DFT results

## TaPbS2 [P63/mmc]
PBE results
lattice constant a: 3.372 Å
lattice constant c: 18.00 Å
density: 8.476 g/cm³
mean distance to the nearest neighbour: 2.603 Å
shortest distance from S to its first shell of neighbours: 2.486 Å
longest distance from S to its first shell of neighbours: 2.486 Å
observed: a = 3.32 Å (hexagonal)

## beta-NaFeO2-type MgSiN₂
LDA results
lattice constant a: 5.246 Å
lattice constant b: 6.421 Å
lattice constant c: 4.960 Å
density: 3.197 g/cm³
mean distance to the nearest neighbour: 1.816 Å
observed: a = 5.282, b = 6.459, c = 4.986 Å (293 K, powder XRD, on the paper's own axes), density 3.12 g/cm³ (X-ray density, X-ray powder diffraction)

## Ru-Ni-Al compound RuNiAl₄ [R3̄m]
PBEsol results
lattice constant a: 4.031 Å
lattice constant c: 20.10 Å
density: 4.716 g/cm³
mean distance to the nearest neighbour: 2.464 Å
shortest distance from Ru to its first shell of neighbours: 2.493 Å
longest distance from Ru to its first shell of neighbours: 2.548 Å

## Ge₂Al₂Te₅ [P3̄m1], at 1 GPa
rev-vdW-DF2 results
lattice constant a: 4.076 Å
lattice constant c: 16.57 Å
density: 5.831 g/cm³
mean distance to the nearest neighbour: 2.845 Å
shortest distance from Al to its first shell of neighbours: 2.723 Å
longest distance from Al to its first shell of neighbours: 2.980 Å

## Cu₂SSe [P3m1]
PBEsol results
lattice constant a: 3.835 Å
lattice constant c: 16.82 Å
density: 5.538 g/cm³
mean distance to the nearest neighbour: 2.271 Å
shortest distance from Se to its first shell of neighbours: 2.260 Å
longest distance from Se to its first shell of neighbours: 2.391 Å

## AlB3N4 [Pmm2], at 1 GPa
PBE+D3(BJ) results
lattice constant a: 2.635 Å
lattice constant b: 6.452 Å
lattice constant c: 4.700 Å
density: 2.399 g/cm³
mean distance to the nearest neighbour: 1.498 Å

## Zn2Al5 [C2/m], +3% biaxial strain in the (001) plane
r2SCAN results
lattice constant a: 9.597 Å
lattice constant b: 2.929 Å
lattice constant c: 8.148 Å
density: 3.877 g/cm³
mean distance to the nearest neighbour: 2.756 Å
shortest distance from Al to its first shell of neighbours: 2.764 Å

## HfSi₃C₂Ge₂ [P3m1], at 3 GPa
PBE results
lattice constant a: 3.194 Å
lattice constant c: 13.54 Å
density: 5.997 g/cm³
mean distance to the nearest neighbour: 2.111 Å
shortest distance from Hf to its first shell of neighbours: 2.225 Å
longest distance from Hf to its first shell of neighbours: 2.225 Å

## MgS (magnesium sulfide) [P3m1]
PBE results
lattice constant a: 4.034 Å
lattice constant c: 26.24 Å
density: 2.024 g/cm³
mean distance to the nearest neighbour: 2.466 Å
shortest distance from S to its first shell of neighbours: 2.463 Å
longest distance from S to its first shell of neighbours: 2.471 Å
observed: MgS (Fm-3m): density 2.68 g/cm³ (pycnometry)

## 1T-NiTe₂, +1% biaxial strain in the (0001) plane
PBE+D3(BJ) results
lattice constant a: 3.878 Å
lattice constant c: 5.054 Å
density: 7.919 g/cm³
mean distance to the nearest neighbour: 2.586 Å
shortest distance from Te to its first shell of neighbours: 2.586 Å
longest distance from Te to its first shell of neighbours: 2.586 Å
observed: unstrained NiTe2 (CdI2 type (C6), P-3m1): a = 3.86, c = 5.29 Å; unstrained NiTe2 (melonite, P-3m1): density 7.58 g/cm³ (298 K, X-ray cell volume)

## Mo-Ru compound MoRu₃ [P3m1], +2% uniaxial strain along [0001]
r2SCAN results
lattice constant a: 2.716 Å
lattice constant c: 35.70 Å
density: 11.63 g/cm³
mean distance to the nearest neighbour: 2.686 Å
shortest distance from Mo to its first shell of neighbours: 2.716 Å
longest distance from Mo to its first shell of neighbours: 3.002 Å

## GeSi3O8 [R3m]
PBEsol results
lattice constant a: 5.337 Å
lattice constant c: 26.24 Å
density: 2.192 g/cm³
mean distance to the nearest neighbour: 1.616 Å

## LiVOF3 [P21]
PBE+U results
lattice constant a: 5.391 Å
lattice constant b: 5.303 Å
lattice constant c: 5.827 Å
β of the conventional cell: 116.1 °

## alpha-quartz GeO2 [P3221]
PBE results
lattice constant a: 5.088 Å
lattice constant c: 5.766 Å
density: 4.031 g/cm³
observed: a = 4.987, c = 5.652 Å (α-quartz type, 299 K), density 4.228 g/cm³ (α-quartz type, 298 K)

## Sr₂Ni₃O₅ (strontium nickel oxide) [Immm]
PBE+U results
lattice constant a: 3.397 Å
lattice constant b: 4.026 Å
lattice constant c: 18.44 Å

## perovskite CdCsF₃
PBEsol results
lattice constant a: 4.471 Å
density: 5.617 g/cm³
mean distance to the nearest neighbour: 2.421 Å
observed: a = 4.465 Å (cubic perovskite), density 5.639 g/cm³ (perovskite (cubic), 298 K, X-ray)